| compound | symmetry | case | method | remark | result | experiment |
|---|---|---|---|---|---|---|
| MgSiN₂ | - | (110) film, about 10 Å thick (on the ordered crystal's own axes), with Be for the outermost Mg | LDA | - | EA 3.89 eV | - |
| zinc blende AlP | - | - | PBE+D3(BJ) | - | computed largest gap near EF 1.610 eV; computed energy separation between the highest filled and lowest empty states 1.610 eV | band gap = 2.43 eV (zincblende, 300 K, indirect) |
| (010)-oriented WSiGe surface | Pmmn, No. 59 | 8.1 Å film | r2SCAN | - | DOS within ~0.2 eV of EF 0.568 states/eV per atom | - |
| Hf3Fe3Pb2Ge | P-6 | - | PBEsol | - | formation energy -0.12 eV atom⁻¹ | - |
| Ge-I | - | - | rSCAN | - | cell volume per atom 23.0 Å³/atom | volume = 22.64 Å³/atom (298 K, diffraction) |
| FeSi-type RuSi | P213 | neutral Si-on-Ru antisite, 32-atom cell, Si-rich | PBE | - | formation energy 0.88 eV | - |
| MgCdSe2 | I-42d | (110) surface, 4.2 Å film | r2SCAN | - | IP 6.34 eV | - |
| K2ReI3Cl3 | Fmm2 | - | RPBE | doubtful: it includes the strain energy of another functional's geometry | formation energy -1.10 eV atom⁻¹ | - |
| Fe-Cu compound FeCu | P4/mmm, No. 123 | (110) facet, 8.7 Å film | PBE | - | DOS within ~0.2 eV of EF 0.816 states/eV per atom; spin polarisation near the Fermi level -69.14 %; highest spin moment of any atom 3.050 μ_B | - |
| MgGeP2 | Pna21 | (010) surface, 4.1 Å film | PBE | - | computed band gap 1.59 eV | bulk MgGeP2 (sphalerite, F-43m): band gap = 2.0 eV |
| Al₇BN₈ | P3m1, No. 156 | - | r2SCAN+rVV10 | doubtful: it includes the strain energy of another functional's geometry | formation energy -1.58 eV atom⁻¹ | - |
| (001)-oriented anatase-type SnO₂ surface | - | 5.2 Å film | PBEsol | doubtful: it includes the strain energy of another functional's geometry | γ_surf 1.68 J/m² | - |